Computed values

- intermetallic SrMg₂Bi₂ (P3̄m1): SevenNet-l3i5 (machine-learned potential) modulus of rigidity (Hill average) 11.54 GPa, aggregate Young's modulus Y (VRH) 30.94 GPa, C11 47.79 GPa, C12 26.42 GPa, C13 24.75 GPa, C33 45.11 GPa
- Al₄PAs₂Sb (Pmm2), ε_[001] = -1%, uniaxial: PW91 computed Eg^dir 0.978 eV
- WS₂ (tungsten disulfide) (P6₃/mmc), ε_[11̄00] = +4.5%, uniaxial: r2SCAN+rVV10 average volume per atom 18.6 Å³/atom; vs measured: unstrained WS2 (P63/mmc): volume = 17.68 Å³/atom (diffraction)
- hexagonal close-packed aluminum: rVV10 frequency of the lowest Γ-point optical mode (negative values denote imaginary frequencies) 139.8 cm-1
- ZrTiGe2Si2 (C2), +2% biaxial strain in the (001) plane: PBEsol electronic DOS in a window of about ±0.2 eV centered on the Fermi energy 0.351 states/eV per atom, strain energy 10.30 meV/atom, average in-plane stress (tensile positive) 5.077 GPa
- intermetallic MnCo (Pm3̄m), -1.5% (111) biaxial strain: PBEsol net spin moment 1.99 Bohr magnetons per atom
- intermetallic Zr₃Ta₃Sn₄ (Amm2): PET-OMat-S (machine-learned potential) K0 127 GPa
- tungsten molybdenum oxide WMoO₆ (P4/mmm), pressure: 5 GPa: PBE average volume per atom 13.6 Å³/atom